[DFT-r2SCAN] Cu3Au-type PdCu₃, under biaxial strain of -1% in the (111) plane (remark: without LO-TO splitting): highest phonon wavenumber at q = 0 (without LO–TO splitting) = 253 1/cm
[DFT-PBEsol] lead monoselenide, isolated sheet, -2% equibiaxial in-plane strain (remark: without LO-TO splitting): highest phonon wavenumber at q = 0 (without LO–TO splitting) = 164 1/cm
[DFT-PBEsol] beta-tin elemental silicon (No. 141) (remark: without LO-TO splitting): highest phonon wavenumber at q = 0 (without LO–TO splitting) = 328 1/cm; vs observed: Si (diamond cubic, Fd-3m): highest zone-centre phonon 520.4 cm⁻¹ (Raman spectroscopy)
[DFT-PBE] cubic strontium difluoride (remark: without LO-TO splitting): highest phonon wavenumber at q = 0 (without LO–TO splitting) = 273 1/cm; vs observed: highest zone-centre phonon 383 cm⁻¹ (fluorite, 300 K)